First-principles data

Q: What does optB86b-vdW give for NaMgF3 [Pnma]?
A: The volume per atom is 11 Å³ per atom.
As measured, it has a volume of 11.29 Å³/atom (diffraction).

Q: What does revTPSS give for Mn3B4 [Immm, orthorhombic]?
A: The volume per atom is 8 Å³ per atom.
When it is measured, the volume is 8.24 Å³/atom (diffraction).

Task: estimate the PBE+D3 result for Ni3P [I-4].
Answer: volume per atom 11 Å³ per atom
Experiment gives it a volume of 10.98 Å³/atom (diffraction).

Task: estimate the SCAN result for BaIn2O4 [P21/c, monoclinic].
Answer: volume per atom 15 Å³ per atom
Measurements on it find a volume of 14.68 Å³/atom (diffraction).

Task: estimate the DFT (r2SCAN) result for tetradymite-type Sb2Te2Se.
Answer: volume per atom 32 Å³ per atom
Experiment gives Sb2Te2Se (R-3m) a volume of 30.32 Å³/atom (302 K, diffraction).

Task: estimate the PBE0 result for Co2TiGa [Fm-3m, cubic].
Answer: volume per atom 13 Å³ per atom
As measured, it has a volume of 12.50 Å³/atom (diffraction).

Q: What does revPBE give for Sn4As3 [R-3m, rhombohedral]?
A: The volume per atom is 27 Å³ per atom.
In the lab, it shows a volume of 24.76 Å³/atom (diffraction).

Task: estimate the vdW-DF3-opt2 result for alpha-SnS [Pnma, orthorhombic].
Answer: volume per atom 24 Å³ per atom
When it is measured, the volume is 24.31 Å³/atom (diffraction).